DFT results

[DFT-r2SCAN] RuTaO4 in Cmmm: calculated band gap = 0.00 eV
[DFT-r2SCAN] Co1 Ga1 Mn1 V1 in P-43m, no. 215: calculated band gap = 0.00 eV
[DFT-r2SCAN] Pb1 Tl8 in I4/mmm, no. 139: calculated band gap = 0.00 eV
[DFT-HSE06] Mo1 O6 V3 in R3, no. 146: calculated band gap = 1.54 eV
[DFT-HSE06] pyrochlore bismuth zirconate: calculated band gap = 4.04 eV [experimental value: Bi2Zr2O7 (defect fluorite, Fm-3m): band gap 2.27 eV (powder, UV-Vis-NIR diffuse reflectance)]
[DFT-HSE06] Ca1 Li1 P1 in P-6m2, no. 187: calculated band gap = 1.03 eV
[DFT-HSE06] Ag2 Ca1 Se2 in P-3m1, no. 164: calculated band gap = 1.49 eV
[DFT-HSE06] Ag1 As2 Ba1 Li1 in I-4m2, no. 119: calculated band gap = 0.00 eV
[DFT-r2SCAN] Mg1 Zn4 Zr3 in I4/mmm, no. 139: calculated band gap = 0.00 eV
[DD-RSH-CAM with spin-orbit coupling] As2 Cd1 Ge1 Rb1 in P-1, no. 2: calculated band gap = 1.52 eV
[G0W0 with spin-orbit coupling] C2 Cs1 F6 N1 O4 S2 in C2/c, no. 15: calculated band gap = 10.09 eV
[DFT-r2SCAN] Co7 Ti1 in P-6m2, no. 187: calculated band gap = 0.00 eV
[DFT-HSE06] cubic lead titanate: calculated band gap = 2.73 eV
[DFT-r2SCAN] Fe3 Ge1 Rh4 in P4/mmm, no. 123: calculated band gap = 0.00 eV
[DFT-HSE06] Ca1 O8 Te3 in C2/c, no. 15: calculated band gap = 3.70 eV
[r2SCAN+rVV10] Ag5Te4 in I4/m: calculated band gap = 0.00 eV
[G0W0 with spin-orbit coupling] MgZrO3 in R3c: calculated band gap = 7.26 eV
[r2SCAN+U+rVV10] CuC2H3PO3·H2O in P2_1/c, no. 14: calculated band gap = 1.86 eV
[DFT-r2SCAN] Ca1 Ga1 Pt1 in Pnma, no. 62, without spin polarization: calculated band gap = 0.00 eV
[DFT-r2SCAN] Ca1 Ni2 P1 Si1 in I4mm, no. 107: calculated band gap = 0.00 eV
[DFT-HSE06] As1 F5 H6 N2 in Pnn2, no. 34: calculated band gap = 7.01 eV
[DFT-HSE06] B3 Na1 S5 in P1, no. 1: calculated band gap = 3.44 eV
[evGW0] As3 Cs2 in Fmmm, no. 69: calculated band gap = 1.73 eV
[DFT-HSE06] zinc-blende boron nitride: calculated band gap = 5.79 eV [experimental value: band gap 6.0 eV (cubic, uncertainty 0.5 eV, X-ray emission spectra)]
[r2SCAN0] Ba1 O8 P2 Th1 in C2/c, no. 15: calculated band gap = 8.77 eV
[DFT-HSE06] Ca4 Hf4 O11 in Pm, no. 6: calculated band gap = 1.52 eV
[DFT-r2SCAN] La1 Mg2 Pd1 in Cmcm, no. 63: calculated band gap = 0.00 eV
[DFT-HSE06] Ag2 Si1 Te4 Zn1 in I-4, no. 82: calculated band gap = 1.52 eV
[DFT-HSE06] Ba2 In1 O6 Ru1 in P-3m1, no. 164: calculated band gap = 2.56 eV
[DFT-r2SCAN] Ca5 Ni3 in I4/mcm, no. 140: calculated band gap = 0.00 eV
[DFT-HSE06] CsBaI3 in Pnma: calculated band gap = 4.74 eV
[DFT-HSE06] MgInGaTe4 in I-4: calculated band gap = 2.14 eV